- cubic stannic sulfide (space group Fm-3m, cubic): PW91 volume 22.9 Å³/atom
- InAl2N3 (space group Cmc21), +1.5% uniaxial strain along [001], other dimensions held: PET-OMat-S (machine-learned potential) E(ε) − E(0) 2.274 meV per atom, uniaxial stress (+ tensile, − compressive) 3.959 GPa
- monoclinic TaMoPt4Si6 (space group Pm, monoclinic), -0.8% uniaxial strain parallel to [001]: MACE-MPA-0 (machine-learned potential) volume 15.0 Å³/atom
- trigonal Sr2CaO3 (space group P-3m1, trigonal), (0001)-plane biaxial strain: -1.2%: DFT-PBE a-axis length 3.551 Å, lattice constant c 8.881 Å, theoretical density 4.507 g/cc, average nearest-neighbor distance 2.514 Å, shortest Ca–neighbor distance in the first coordination shell 2.467 Å, longest Ca–neighbour distance in the first coordination sphere 2.467 Å
- tetragonal CdSnS2 (space group P4mm, tetragonal), 2 GPa: DFT (LDA) Fermi velocity averaged over the Fermi surface 4.879 10⁵ m/s
- trigonal ordered ZrS0.75Se1.25 (space group P3m1, trigonal): rev-vdW-DF2 formation enthalpy -1.50 eV per atom
- monoclinic Hf2TiVO8 (space group Cm, monoclinic): DFT-r2SCAN largest atomic spin magnetic moment 1.012 Bohr magnetons
- tetragonal ordered Hf0.5Zr0.5O2 (space group P-4m2, tetragonal): GW (G0W0 from LDA) calculated band-gap energy 6.11 eV
- trigonal CaGaGeH (space group P3m1, trigonal), (0001)-plane biaxial strain: -1%: DFT-r2SCAN calculated band-gap energy 0.74 eV
- orthorhombic HfZr3CN3 (space group Amm2, orthorhombic): DFT-PBEsol longest N–neighbour distance in the first coordination sphere 2.327 Å
- hexagonal Na6SbBi (space group P-6m2, hexagonal), +1% uniaxial strain parallel to [1-100]: PET-MAD-S 1.6 (machine-learned potential) lowest optical phonon frequency at Γ (imaginary shown as negative) 35.64 cm⁻¹
- rhombohedral elemental antimony, 1.5 GPa: DFT-r2SCAN (remark: without LO-TO splitting) highest phonon wavenumber at q = 0 (without LO–TO splitting) 154 cm⁻¹; vs expt.: Sb (rhombohedral beta-antimony, R-3m) at ambient pressure: highest zone-centre phonon = 150.1 cm⁻¹ (Raman microscopy)
- tetragonal Li2LuCl5 (space group I4/m, tetragonal), -1.5% uniaxial strain parallel to [110]: WC E(ε) − E(0) 0.401 meV per atom, uniaxial stress (+ tensile, − compressive) -0.380 GPa
- D0a NbNi3: DFT-r2SCAN volume 12.1 Å³/atom; vs expt.: volume = 12.44 Å³/atom (diffraction)
- Co3Sn2S2 (space group R-3m), +4.5% biaxial strain in the (10-10) plane: DFT-PBE volume 16.7 Å³/atom; vs expt.: unstrained Co3Sn2S2 (R-3m): volume = 15.54 Å³/atom (diffraction)
- Ni4SiPd3 (space group Pm), on the lattice of Ni4SiGe3: DFT-PBE calculated band-gap energy 0.00 eV
- rhombohedral ZnSb2P2I2 (space group R3m, rhombohedral): rVV10 calculated band-gap energy 0.00 eV
- trigonal ordered Si0.1875Ge0.8125 (space group P3m1, trigonal): r2SCAN+SOC (remark: doubtful: it includes the strain energy of another functional's geometry) formation enthalpy 0.02 eV per atom
- Cs2TeI6 (space group Fm-3m), +2% uniaxial strain along [111], other dimensions held: DFT-PBEsol calculated band-gap energy 1.19 eV; vs expt.: unstrained Cs2TeI6 (Fm-3m): band gap = 1.5 eV (indirect)
- PdPt2Co3O6 (space group C2/m), -1.2% biaxial strain in the (001) plane: DFT-PBEsol a-axis length 4.807 Å, b 8.327 Å, lattice constant c 6.151 Å, theoretical density 10.75 g/cc, average nearest-neighbor distance 1.904 Å, shortest Pt–neighbor distance in the first coordination shell 1.986 Å
- cubic NiMg (space group Pm-3m, cubic): DFT-PBEsol theoretical density 5.050 g/cc, average nearest-neighbor distance 2.607 Å, a-axis length 3.011 Å, average nearest-neighbor distance at the 8-coordinate Mg site 2.607 Å
- monoclinic Cu2Ni3Sn2 (space group Cm, monoclinic), (100)-plane biaxial strain: +2.4%: DFT-PBEsol electronic density of states near the Fermi level (within about 0.2 eV) 0.633 states/eV per atom
- Ta5TiC6 (space group Cmmm), -1.5% uniaxial strain along [100]: DFT-PBEsol a-axis length 4.356 Å, lattice constant c 4.435 Å, theoretical density 13.28 g/cc, average nearest-neighbor distance 2.178 Å, average transverse strain 0.258 %
- δ′-NbN (space group P63/mmc), started as NiAs type: DFT-r2SCAN formation enthalpy -1.18 eV per atom; vs expt.: NbN (phase not stated): formation enthalpy = -235.1 kJ/mol, or -1.218 eV/atom (298 K)
- TaMoS4, 2D slab: DFT-PBE a-axis length 3.276 Å, b 5.685 Å, average nearest-neighbor distance 2.437 Å, out-of-plane distance between the outermost atoms 3.122 Å, shortest Mo–neighbor distance in the first coordination shell 2.433 Å, longest Mo–neighbour distance in the first coordination sphere 2.434 Å
- tetragonal MgMnO3 (space group I4/mcm, tetragonal): DFT-PBEsol (remark: doubtful) electron effective mass m* 0.37 m_e
- PbGeS2Se2, 2D slab, strained +2.4% along both in-plane axes: DFT-PBE average nearest-neighbor distance 2.584 Å, out-of-plane distance between the outermost atoms 3.287 Å, shortest Se–neighbor distance in the first coordination shell 2.592 Å, longest Se–neighbour distance in the first coordination sphere 2.838 Å
- Gd3Co6Al2 (space group Im-3m): PBE+U formation enthalpy -0.29 eV per atom
- cubic NdRh3C (space group Pm-3m, cubic), (001)-plane biaxial strain: -0.75%: DFT-PBE (remark: doubtful) electronic density of states near the Fermi level (within about 0.2 eV) 4.485 states/eV per atom
- EuZn2Ge2 (space group P4/nmm), +3% biaxial strain in the (110) plane: PET-OMat-S (machine-learned potential) E(ε) − E(0) 12.06 meV per atom, average in-plane stress (σ_xx + σ_yy)/2 (tensile > 0) 3.079 GPa
- orthorhombic lanthanum diantimonide (space group Cmce, orthorhombic), (001)-plane biaxial strain: +2.4%: DFT-PBE calculated band-gap energy 0.00 eV; vs expt.: unstrained LaSb2 (Cmce): band gap = 0 eV (a metal, no gap)
- tetragonal AsF4I (space group P4/nmm, tetragonal), same cell size and shape as PF4I: PBE+D3(BJ) average nearest-neighbor distance 2.017 Å, average nearest-neighbor distance at the 4-coordinate As site 1.738 Å